Computed values

SrCu2SiS4 [P-42c], at 4.5 GPa; r2SCAN meta-GGA; volume 20 Å³ per atom
Mg₂ZrTaN₄ [Cmmm, orthorhombic]; DFT (PBEsol); volume 11 Å³ per atom
PtPd₂Al [P4/mmm, tetragonal]; PET-OMat-S (machine-learned potential); volume 15 Å³ per atom
ordered Ba₀.₅Sr₀.₅Ni₃ [R3̄m, rhombohedral], pressure: 2 GPa; DFT (PBEsol); volume 18 Å³ per atom
Fe6Ga2Al [C2/m]; MACE-MPA-0 (machine-learned potential); volume 13 Å³ per atom
Rb2Cu2TiS4 [P42/mcm]; PET-OMat-S (machine-learned potential); volume 24 Å³ per atom [measured: volume 22.95 Å³/atom (153 K, diffraction)]
CsSrBi [P4/nmm, tetragonal], pressure: 3 GPa; SG4; volume 42 Å³ per atom
PbRuO₃ [P2₁/m, monoclinic], pressure: 8 GPa; rVV10; volume 13 Å³ per atom
PdSn4 [Ccce], +2% biaxial strain in the (001) plane; r2SCAN meta-GGA; volume 24 Å³ per atom [measured: unstrained PdSn4 (Ccce): volume 23.55 Å³/atom (diffraction)]
FeRh₃Al₂ [P4/mmm, tetragonal], (001) in-plane biaxial strain of -0.8%; DFT (PBEsol); volume 13 Å³ per atom
Hf₃Zr₂VN₆ [P3m1, trigonal]; SOGGA11; volume 11 Å³ per atom
BaLa₂FeS₅ [I4/mcm, tetragonal], spin polarisation off; HSE06 hybrid DFT; volume 24 Å³ per atom
CSi₅ [R32, rhombohedral], (0001) in-plane biaxial strain of +0.5%; SevenNet-0 (machine-learned potential); volume 17 Å³ per atom
ZnInAsSe [R3m, rhombohedral], (0001) in-plane biaxial strain of +3%; WC; volume 26 Å³ per atom
C7H6FN3O4S2 [P1], -1.2% biaxial strain in the (001) plane; rVV10 (remark: doubtful: the cell isn't fully relaxed); volume 11 Å³ per atom
Sc₂Cu₂In [P4/mbm, tetragonal]; LAK; volume 19 Å³ per atom
NbSn [Pm3̄m, cubic]; PET-OMat-S (machine-learned potential); volume 20 Å³ per atom
EuAgTeF [P4/nmm, tetragonal]; SevenNet-l3i5 (machine-learned potential); volume 23 Å³ per atom
Ba2Ag2HfS5 [C2/m]; DFT (PBEsol); volume 23 Å³ per atom
AgSc₄AlSe₈ [P4̄2m, tetragonal]; MACE-MPA-0+D3(BJ) (machine-learned potential); volume 27 Å³ per atom
CaTiPb₂O₆ [P4mm, tetragonal]; r2SCAN meta-GGA; volume 14 Å³ per atom
B2 PdAl [Pm3̄m, cubic], uniaxial strain ∥ [111]: -1%; DFT (PBEsol); volume 14 Å³ per atom
Hf₂MoWO₁₀ [Pm, monoclinic]; DFT (PBEsol); volume 13 Å³ per atom
LuLa3O [Pm-3m]; HSE06 hybrid DFT; volume 28 Å³ per atom
Cu₂MnSiSSe₃ [Cm, monoclinic]; DFT (PBEsol); volume 20 Å³ per atom
Cu2GeS3 [Imm2], +1.5% biaxial strain in the (001) plane; PET-OMat-S (machine-learned potential); volume 19 Å³ per atom
In₄S₄SeTe [C2/m, monoclinic]; DFT (PBEsol); volume 23 Å³ per atom
tellurium (Te) [Pm3̄m, cubic], pressure: 1.5 GPa; r2SCAN meta-GGA; volume 32 Å³ per atom [measured: Te (P3121) at ambient pressure: volume 33.94 Å³/atom (diffraction)]
TiPdAu6 [C2/m], +2% uniaxial strain along [100]; r2SCAN meta-GGA; volume 17 Å³ per atom
Ag₂Sb₂MnSe₆ [C2/c, monoclinic]; MACE-MPA-0 (machine-learned potential); volume 25 Å³ per atom
FeIr₄In₃ [P4/mmm, tetragonal], (001) in-plane biaxial strain of +1.2%; GAM (remark: doubtful: it relaxed to a cell whose proportions differ from the given one's by over 8%); volume 16 Å³ per atom
W₆CoPtNi₄ [Amm2, orthorhombic]; r2SCAN meta-GGA; volume 13 Å³ per atom